DFT results

Task: estimate the DFT-PBEsol result for BeRbK3As2 (R3m) (remark: without LO-TO splitting).
Answer: highest optical phonon frequency at Γ 772 cm⁻¹

Task: estimate the optB86b-vdW result for HgLaMg2P3 (P6_3/mmc) (remark: doubtful: it includes the strain energy of another functional's geometry).
Answer: E_form -0.8 eV per atom

Q: What does DFT-HSE06 give for C3GeSi6 (R3m)?
A: The average volume per atom is 14 A^3/atom.

Task: estimate the DFT-PBEsol result for RbLiZrF6 (P312) (on the lattice of CsLiZrF6).
Answer: lowest zone-centre optic mode frequency (negative when imaginary) 48.49 cm⁻¹, relative permittivity ε_r (electronic contribution, averaged over directions) 1.948, long-wavelength index of refraction (isotropic average) 1.395 and birefringence Δn (n_e − n_o) -0.021

Task: estimate the AM05 result for Fr2NaScBr2Cl4 (I4/mmm) (on the lattice of Fr2AgScBr2Cl4).
Answer: calculated energy band gap 3.6 eV

Task: estimate the r2SCAN+SOC result for L11 CuPt.
Answer: average volume per atom 14 A^3/atom

Q: What does DFT-HSE06 give for Si4S7O (P1)?
A: The calculated lowest direct bandgap is 4.037 eV.

Q: What does DFT-PBEsol give for Ta2TiC2 (Immm) (lattice fixed to that of HfTa2C2)?
A: The lowest zone-centre optic mode frequency (negative when imaginary) is 139.1 cm⁻¹.

Task: estimate the DFT-PBEsol result for Cu3WNbTa (Pm).
Answer: longitudinal sound velocity v_l (polycrystalline) 4.819 km/s, aggregate shear-wave velocity V_S 2.254 km/s and Debye temperature (elastic) 312.2 K

Q: What does DFT-r2SCAN give for Cd4SSe2Te (P2/m) (remark: without LO-TO splitting)?
A: The highest optical phonon frequency at Γ is 181 cm⁻¹.

Q: What does HSE06+D3(BJ) give for Pt2TiS2Se4 (P3m1) (-0.5% equibiaxial strain in (0001))?
A: The average volume per atom is 19 A^3/atom.

Task: estimate the SOGGA11-X result for Be4Se3O (P-43m) (-1% uniaxial strain parallel to [110]).
Answer: calculated lowest direct bandgap 4.441 eV

Task: estimate the DFT-r2SCAN result for TiCu2Sn (P4/mmm) (on the lattice of TiCu2Ge).
Answer: ab-plane electron-phonon resistivity at room temperature 15.77 μΩ·cm, c-axis resistivity due to electron-phonon scattering at room temperature 26.61 μΩ·cm, λ 0.347 and electron MFP at room temperature 7.350 nm

Q: What does DFT-HSE06 give for ZnHg2MgCd2S6 (Cm)?
A: The max. Γ phonon freq. (computed cell) is 352.8 cm⁻¹ and the mixing energy relative to Cd2Hg3ZnS6 and Cd2Mg3ZnS6 in the Cm structure is 0.387 meV atom⁻¹.

Task: estimate the DFT-PBEsol result for Sn (Pm-3n) (remark: without LO-TO splitting).
Answer: highest optical phonon frequency at Γ 157 cm⁻¹
Measurements on Sn (β-Sn, I41/amd) find a highest zone-centre phonon of 126.6 cm⁻¹ (Γ5 mode, zero-pressure value of fit to pressure data, Raman spectroscopy).

Task: estimate the DFT-HSE06 result for ordered NbAs0.4P0.6 (P-6m2).
Answer: average DOS within approximately ±0.2 eV of the Fermi level 0.138 states/eV per atom

Q: What does DD-r2SCANH give for zinc-blende BeS (F-43m) (+2% equibiaxial strain in (111))?
A: The calculated energy band gap is 4.6 eV.
Measurements on unstrained BeS (F-43m) find a band gap of 5.5 eV.

Q: What does PBEsol+DMFT give for CoAsTe (Pmn2_1) (lattice fixed to that of IrAsTe)?
A: The largest lasting magnetic moment of any d shell in the paramagnetic regime is 0.097 μB, the largest instantaneous d-electron local moment is 1.383 μB and the mass enhancement m*/m is 1.282.

Task: estimate the DFT-HSE06 result for In2S3 (R-3c) (-1% equibiaxial strain in (11-20)).
Answer: calculated energy band gap 1.5 eV
Measurements on unstrained In2S3 (β, I41/amd) find a band gap of 2.0 eV (direct).

Q: What does r2SCAN+rVV10 give for RhLaMgSi2 (I-4m2)?
A: The average DOS within approximately ±0.2 eV of the Fermi level is 0.384 states/eV per atom.

Q: What does BLYP give for RbAuH3 (I4/mmm)?
A: The reciprocal of the direction-averaged inverse hole effective mass is 0.560 m_0.

Task: estimate the PET-OMat-S (machine-learned potential) result for Y2MgN (P6_3/mmc).
Answer: C44 14.29 GPa and Hill-averaged Poisson ratio 0.285

Task: estimate the DFT-PBEsol result for TiCaO3 (R-3).
Answer: B_0 147 GPa
In the lab, TiCaO3 (orthorhombic perovskite, Pnma) shows a bulk modulus of 181 GPa (300 K, high-pressure XRD equation of state).

Q: What does LDA (VWN) give for B2NP (P3m1) (under 16 GPa pressure)?
A: The calculated energy band gap is 0.0 eV.